First-principles data

NiSn (space group Pnma, #62), -1.5% [001] uniaxial strain / PBEsol / mean atomic volume 16.1 A^3/atom [experiment: unstrained NiSn (P63/mmc): volume = 18.18 Å³/atom (diffraction)]